Calculated properties

With r2SCAN meta-GGA, we obtain for NiIn4C2 in P-3 (spin polarization neglected) a volume of 19.1 Å³/atom.

With r2SCAN meta-GGA, we obtain for Zr2GeO2 in Pmmn a volume of 14.5 Å³/atom.

In experiments on MnNi3 (Pm-3m), the volume is 11.60 Å³/atom (diffraction). With r2SCAN meta-GGA, we obtain for MnNi3 in I4/mmm a volume of 11.2 Å³/atom.

Calculations on Ni2Pd2Pt in R-3m with r2SCAN meta-GGA yield a volume of 13.7 Å³/atom.

Calculations on Sr4CoFeN4 in Cm with r2SCAN meta-GGA yield a volume of 18.1 Å³/atom.

Calculations on HgWI6 in P-1 with r²SCAN+rVV10 yield a volume of 36.4 Å³/atom.

Calculations on SiSe in P1 with r²SCAN+rVV10 yield a volume of 23.8 Å³/atom.

Calculations on Li3YMn2Zr2N6 in Cm with r2SCAN meta-GGA yield a volume of 11.6 Å³/atom.

With r2SCAN meta-GGA, we obtain for MnIr2B in R3m a volume of 12.4 Å³/atom.

Calculations on Ni2GaAs in Pmn21 with r²SCAN+rVV10 yield a volume of 13.2 Å³/atom.

With r2SCAN meta-GGA, we obtain for Mo2SiO6 in C2/m a volume of 11.2 Å³/atom.

Calculations on AlWO5 in P-421m with r²SCAN+rVV10 yield a volume of 11.2 Å³/atom.

Calculations on LiZnScN2 in P3m1 with r2SCAN meta-GGA yield a volume of 10.2 Å³/atom.

In the lab, Ti3O5 (Cmcm) shows a volume of 10.77 Å³/atom (diffraction). Calculations on pseudobrookite-type Ti3O5 with r2SCAN meta-GGA yield a volume of 11.5 Å³/atom.

With r²SCAN+rVV10, we obtain for BiRuF7 in P212121 a volume of 14.6 Å³/atom.

Calculations on ZnRu2O5 in Imm2 with r2SCAN meta-GGA yield a volume of 10.7 Å³/atom.